Calculated properties

G0W0 with spin-orbit coupling predicts that monoclinic Mg2Si2AsP3 (C2) has a theoretical band gap of 2.27 eV.
Experiment gives La2Sb (I4/mmm) a band gap of 0 eV (a metal, no gap). r2SCAN+rVV10 predicts that La2Sb (I4/mmm) has a theoretical band gap of 0.00 eV.
hybrid DFT (HSE06) gives triclinic SrSnGeO5 (P-1) a theoretical band gap of 4.30 eV.
r2SCAN+rVV10 gives Ca2SiSe4 (Pnma) a theoretical band gap of 2.85 eV.
hybrid DFT (HSE06) gives Cd2ZnS3 (Cmc21) a theoretical band gap of 2.48 eV.
hybrid DFT (HSE06) gives tetragonal YBi(PO4)2 (I-4m2) a theoretical band gap of 6.26 eV.
hybrid DFT (HSE06) gives tetragonal BeZnSi2P4 (I-42m) a theoretical band gap of 1.54 eV.
Experiment gives MgGeO3 (Pbca) an optical gap of 5.68 eV (polycrystal, 295 K, diffuse reflectance). DD-RSH-CAM with spin-orbit coupling gives ilmenite-type magnesium metagermanate (R-3) a theoretical band gap of 7.67 eV.
When GeTe (R3m) is measured, the optical gap is 0.5 eV. hybrid DFT (HSE06) predicts that alpha-GeTe (R3m) has a theoretical band gap of 0.75 eV.
hybrid DFT (HSE06) gives kesterite Cu2BeSnS4 a theoretical band gap of 1.77 eV.
r2SCAN+U gives brannerite-type magnesium metavanadate (C2/m) a theoretical band gap of 3.03 eV.
As measured, Na2Ti3O7 (P21/m) has an optical gap of 3.7 eV (pristine, undoped, UV-vis diffuse reflectance). r2SCANh gives Na2Ti3O7 (P21/m) a theoretical band gap of 4.52 eV.
DD-r2SCANH with spin-orbit coupling gives orthorhombic Y3NbO7 (C222_1) a theoretical band gap of 5.30 eV.
In experiments on AgAlO2 (Pna21), the band gap is 2.8 eV (powder). an optimally tuned hybrid with spin-orbit coupling predicts that hexagonal silver aluminate (P6_3/mmc) has a theoretical band gap of 3.59 eV.
HSEsol gives cubic Mg3HgTe4 (P-43m) a theoretical band gap of 1.97 eV.
hybrid DFT (HSE06) gives orthorhombic BaLaCuTe3 (Pnma) a theoretical band gap of 1.39 eV.
r2SCANh gives rhombohedral LuBiO3 (R3c) a theoretical band gap of 4.25 eV.
hybrid DFT (HSE06) gives Rb2AlF5 (P4/mmm) a theoretical band gap of 8.34 eV.
DFT (PBEsol) gives rhombohedral CdAlBiTe (R3m) a theoretical band gap of 0.00 eV.
G0W0 with spin-orbit coupling predicts that orthorhombic InSbSe (Pnma) has a theoretical band gap of 1.36 eV.
hybrid DFT (HSE06) gives monoclinic scandium dioxide (C2/m) a theoretical band gap of 5.31 eV.
an optimally tuned hybrid with spin-orbit coupling predicts that ilmenite-type lithium metaarsenate has a theoretical band gap of 6.94 eV.
In experiments on AgBiOS (P4/nmm), the band gap is 1.5 eV (tetragonal ZrSiCuAs type, powder, diffuse reflectance UV-Vis). hybrid DFT (HSE06) gives tetragonal AgBiOS (P4/nmm) a theoretical band gap of 1.40 eV.
hybrid DFT (HSE06) predicts that rhombohedral InGeSe (R-3m) has a theoretical band gap of 0.69 eV.